Calculated properties

compound & symmetry & system & experiment & theory & result \\
\hline
LuRh₂ Laves phase & - & - & - & GGA-PBE & energy of formation -0.73 eV per atom \\
EuIn₂As₂ & P6₃/mmc, hexagonal & - & volume = 27.42 Å³/atom (90 K, diffraction) & GGA-PBE & volume 28.5 Å³ per atom \\
rock-salt RbCl & Fm-3m & on the r2SCAN+rVV10 structure & band gap = 8.2 eV (NaCl type) & G0W0 and the Bethe-Salpeter equation, for the lowest exciton, which may be dark or indirect & theoretical optical gap 7.24 eV \\
AlAs & - & - & volume = 22.67 Å³/atom (diffraction) & PBE0 & volume 22.9 Å³ per atom \\